DFT results

scandium chromium aluminum carbide (Sc₂Cr₄Al₃C₃) (C2/c)
functional: r²SCAN
log moment slope with log volume: 1.94
hydrostatic bulk modulus: 138 GPa

platinum chromium telluride (Pt₃CrTe₈) (C2/m)
functional: r2SCAN+rVV10
log moment slope with log volume: 0.31
hydrostatic bulk modulus: 39.9 GPa

Ba8RhIn2 (C2/m)
functional: r²SCAN
log moment slope with log volume: -0.66
hydrostatic bulk modulus: 9.6 GPa

Ti-Cu-Ga compound Ti₅CuGa₄ (P4/mmm)
functional: r²SCAN
log moment slope with log volume: 1.90
hydrostatic bulk modulus: 128 GPa

NiIr (Pmmn)
functional: r²SCAN
log moment slope with log volume: 6.70
hydrostatic bulk modulus: 274 GPa

iron cobalt silicide (FeCo₆Si₃) (P2₁/m)
functional: r²SCAN
log moment slope with log volume: 0.50
hydrostatic bulk modulus: 232 GPa

Co-Ir compound Co₃Ir₂ (C2/m)
functional: r²SCAN
log moment slope with log volume: 1.36
hydrostatic bulk modulus: 207 GPa

iron germanide (Fe₇Ge) (I4/mmm)
functional: r²SCAN
log moment slope with log volume: 0.61
hydrostatic bulk modulus: 158 GPa

Ti3FeNi2 (P4/mmm)
functional: r²SCAN
log moment slope with log volume: 5.63
hydrostatic bulk modulus: 153 GPa

Sc-Ti-Fe-Co compound ScTiFeCo (F4̄3m)
functional: r²SCAN
log moment slope with log volume: 3.79
hydrostatic bulk modulus: 125 GPa

Sc4C2F (R-3m)
functional: r²SCAN
log moment slope with log volume: 0.82
hydrostatic bulk modulus: 93.4 GPa

barium tin phosphide (Ba₄SnP) (P4/mmm)
functional: r²SCAN
log moment slope with log volume: 0.15
hydrostatic bulk modulus: 25.6 GPa

Ba2CaOsO6 (Fm-3m)
functional: r²SCAN
log moment slope with log volume: 0.04
hydrostatic bulk modulus: 125 GPa

VCr3Pd12 (P4/mmm)
functional: r²SCAN
log moment slope with log volume: 0.65
hydrostatic bulk modulus: 170 GPa

C15 V₂Zr (Fd3̄m)
functional: r²SCAN
log moment slope with log volume: 4.01
hydrostatic bulk modulus: 102 GPa
experiment: bulk modulus = 135.1 GPa (resonant ultrasound spectroscopy)

Ti-Ag-Au-In compound TiAgAuIn (I4̄m2)
functional: r²SCAN
log moment slope with log volume: 3.32
hydrostatic bulk modulus: 118 GPa